DFT results

* L10 HgPt: r²SCAN V/N 18 Å^3/atom [experimental value: volume 16.88 Å³/atom (diffraction)]
* BeCd3Te4 (#215): r²SCAN+rVV10 V/N 31 Å^3/atom
* PtSmSi (#109): r²SCAN heat of formation -1.3 eV atom⁻¹
* alpha-TiNBr: r²SCAN+D4 heat of formation -1.7 eV atom⁻¹
* half-Heusler CdLiSb, (110) facet: r²SCAN+rVV10 E_surf 0.6 J/m^2
* In3ZnBa (#107): r²SCAN bulk elastic modulus 44 GPa
* elpasolite AlLiK2F6: r²SCAN net magnetization 0.0 Bohr magnetons per atom
* Ba2BiBr (R-3m), gap: own, wavelength: 2000, thickness: 500: r²SCAN+rVV10 with independent particles and r²SCAN+rVV10's gap, at 2000 nm refractive index n at 2000 nm (below the direct band gap) 2.81, birefringence at 2000 nm (if below the direct band gap) 0.052